First-principles data

Ba2Sn2S5O in I4/mmm | AM05 | mean atomic volume: 23.8 Å³ per atom
CrFe5Pd2 in I4/mmm | PET-OMat-S (machine-learned potential) | mean atomic volume: 12.7 Å³ per atom
ordered Hf0.2Zr0.8Se2 in C2/m | rVV10 | mean atomic volume: 26.0 Å³ per atom
CoNi2Ir in P4/mmm | DFT-PBEsol | mean atomic volume: 11.5 Å³ per atom
InSiS3 in P-31m | DFT (LDA) | mean atomic volume: 20.7 Å³ per atom
Pb2OF2 in P42/nmc | DFT-PBEsol | mean atomic volume: 19.1 Å³ per atom; vs experiment: volume = 19.02 Å³/atom (diffraction)
Pd4Bi3 in I4/mmm | MACE-MPA-0 (machine-learned potential) | mean atomic volume: 20.6 Å³ per atom
CoOs3Ga in Cm | MACE-MPA-0 (machine-learned potential) | mean atomic volume: 13.4 Å³ per atom
RhAu4 in I4/m | DFT-PBEsol | mean atomic volume: 16.3 Å³ per atom
V3Rh7 in C2/m | SevenNet-l3i5 (machine-learned potential) (remark: doubtful: it relaxed to a cell whose proportions differ from the given one's by over 8%) | mean atomic volume: 14.0 Å³ per atom
CoPt5Ni6 in Immm | PET-OMat-S (machine-learned potential) | mean atomic volume: 13.0 Å³ per atom
ordered Mg0.75Cd0.25S in P-43m | TM | mean atomic volume: 23.0 Å³ per atom
ordered Zr0.125Ti0.875Se in Cm | DFT-r2SCAN | mean atomic volume: 18.0 Å³ per atom
Ta4Pd in Fmmm | EAM (force field) (remark: doubtful: it relaxed to a cell whose proportions differ from the given one's by over 8%) | mean atomic volume: 17.7 Å³ per atom
PtPd4Cu4 in I4/mmm | PET-OMAD-S (machine-learned potential) | mean atomic volume: 13.3 Å³ per atom
Cs2InCrI3Cl3 in Fmm2 | DFT-HSE06 | mean atomic volume: 38.2 Å³ per atom